{"formula": "Sc2TiGaC", "sg": "P4/mmm", "xc": "PET-OMat-S (machine-learned potential)", "formation energy from the elements [eV per atom]": -0.65}
{"formula": "Ga2Sb2SeSTe4", "sg": "P2/m, monoclinic", "xc": "r2SCAN+D3(BJ)", "min. optical phonon freq. at Γ (imag. as negative) [cm^-1]": -89.83}
{"formula": "Nb6CN5", "sg": "P-6m2, hexagonal", "xc": "SOGGA", "N(E) within ~0.4 eV of EF [states/eV per atom]": 0.287}
{"formula": "Pb2HgSSe2", "sg": "P3m1", "xc": "PBEsol", "hole conductivity effective mass (directional harmonic mean) [mₑ]": 0.583}
{"formula": "MgH4O2I2", "sg": "C2/m, monoclinic", "xc": "DD-r2SCANH", "computed direct band gap [eV]": 6.574}
{"formula": "As2Se3", "sg": "P-3m1", "xc": "LDA", "formation energy from the elements [eV per atom]": -0.12, "lab value": "As2Se3 (P21/c): formation enthalpy -85.9 kJ/mol, or -0.178 eV per atom (at 298 K, by fluorine combustion calorimetry)"}
{"formula": "TiTaMo2", "sg": "Pmmm, orthorhombic", "xc": "SevenNet-l3i5 (machine-learned potential)", "formation energy from the elements [eV per atom]": -0.14}
{"formula": "Cu2ZnGeSe2STe", "sg": "P1, triclinic", "xc": "PET-MAD-S 1.6 (machine-learned potential)", "bulk modulus B [GPa]": 63}
{"formula": "InGa5Te3Se3", "sg": "Cm, monoclinic", "case": "[010] axis strained by +2%, remaining dimensions unchanged", "xc": "r2SCAN+D3(BJ)", "mean nearest-neighbor separation [Å]": 2.515, "distance from indium to the closest atom in its first coordination shell [Å]": 2.615, "longest In bond length in the first coordination shell [Å]": 2.829}
{"formula": "AlPSe4", "sg": "I-4, tetragonal", "xc": "r²SCAN", "crystal density [g/cm3]": 3.868, "mean nearest-neighbor separation [Å]": 2.251, "length of lattice vector a [Å]": 5.910, "unit-cell parameter c [Å]": 9.191, "average of the 2 shortest interatomic distances from the Se site [Å]": 2.315}
{"formula": "ZrAuIn", "sg": "F-43m, cubic", "case": "biaxial ε∥ = -2.25%, (111) plane", "xc": "r²SCAN", "strain energy per atom [meV atom⁻¹]": 16.82, "mean in-plane normal stress in the tension-positive convention [GPa]": -5.454}
{"formula": "MgGa2Ge2", "sg": "I4/mmm, tetragonal", "xc": "MACE-MPA-0 (machine-learned potential)", "average volume per atom [Å3/atom]": 21.0}
{"formula": "NiCuAl", "sg": "Cmcm, orthorhombic", "case": "biaxial ε∥ = +1.2%, (010) plane", "xc": "r²SCAN", "min. optical phonon freq. at Γ (imag. as negative) [cm^-1]": 80.79}
{"formula": "Ba2FeTaO6", "sg": "Fm-3m", "xc": "HISS", "remark": "not the ground state; without LO-TO splitting", "highest-frequency Γ mode without LO–TO splitting [cm^-1]": 837}
{"formula": "Ta2NbSi2", "sg": "P4/mbm, tetragonal", "xc": "LDA", "N(E) within ~0.2 eV of EF [states/eV per atom]": 0.616}
{"formula": "ZrNi4Au", "sg": "F-43m", "xc": "PBEsol", "bulk modulus B [GPa]": 210}
{"formula": "K4GaBr5", "sg": "I4, tetragonal", "case": "biaxial ε∥ = +3%, (001) plane", "xc": "r²SCAN", "average volume per atom [Å3/atom]": 37.1}
{"formula": "HfTiSSe3", "sg": "P3m1, trigonal", "case": "under an applied pressure of 1.5 GPa", "xc": "r2SCAN+rVV10", "average volume per atom [Å3/atom]": 22.1}
{"formula": "Cr2Ni", "sg": "Fd-3m, cubic", "case": "constrained to the Cr2Ir lattice", "xc": "r²SCAN", "remark": "without LO-TO splitting", "highest-frequency Γ mode without LO–TO splitting [cm^-1]": 260}
{"formula": "Cs6OTe2", "sg": "Fm-3m, cubic", "xc": "r²SCAN", "average volume per atom [Å3/atom]": 43.1}
{"formula": "ZrTiZnIn", "sg": "P4mm, tetragonal", "xc": "r²SCAN", "formation energy from the elements [eV per atom]": -0.27}
{"formula": "SrCaBi2B2S8", "sg": "Cm", "xc": "HLE17", "remark": "doubtful", "hole conductivity effective mass (directional harmonic mean) [mₑ]": 0.872}
{"formula": "lead(II) telluride", "sg": "P63/mmc, hexagonal", "xc": "LDA", "maximum phonon frequency at Γ (simulation cell) [cm^-1]": 109.4}
{"formula": "Ti2W2CN", "sg": "I-4m2, tetragonal", "xc": "PBEsol", "N(E) within ~0.2 eV of EF [states/eV per atom]": 0.714, "VRH shear modulus G [GPa]": 98.89, "aggregate Young's modulus Y (VRH) [GPa]": 260.1, "elastic constant C11 [GPa]": 468.7, "elastic constant C12 [GPa]": 210.4, "elastic constant C13 [GPa]": 148.8}